Computed values

| Crystal | Symmetry | Functional | Remark | Bulk modulus B_0 [GPa] | experimental value |
|---|---|---|---|---|---|
| Al1 Mo2 Nb1 | Fm-3m, cubic | DFT (PBE) | - | 193 | - |
| tetragonal ZrO2 | - | rigid-ion Morse (force field) | doubtful | 303 | ZrO2 (P21/c): bulk modulus 159 GPa (powder, 298 K, synchrotron X-ray diffraction under hydrostatic pressure) |